Computed values

According to PET-MAD-S 1.6 (machine-learned potential), Pt7Rh2 [No. 162] has a polycrystalline shear modulus in the Voigt-Reuss-Hill approximation of 59.14 GPa, a Young's modulus (Voigt–Reuss–Hill average) of 163.0 GPa, an elastic stiffness constant C11 of 305.5 GPa, an elastic stiffness constant C12 of 186.2 GPa, an elastic stiffness constant C13 of 177.0 GPa and an elastic stiffness constant C33 of 321.4 GPa.
At the PET-OMat-S (machine-learned potential) level, Ta3Hf2 [No. 12] shows a polycrystalline shear modulus in the Voigt-Reuss-Hill approximation of 31.53 GPa, a Young's modulus (Voigt–Reuss–Hill average) of 87.78 GPa, a Poisson's ratio (Voigt–Reuss–Hill average) of 0.392, a longitudinal sound speed in the polycrystalline material of 3.423 km s⁻¹, a polycrystalline transverse sound velocity of 1.444 km s⁻¹ and a Θ_D (elastic) of 179.8 K. When Ta3Hf2 (alloy, Im-3m) is measured, the Debye temperature is 170.9 K (calorimetric, T^3 term of low-temperature heat capacity).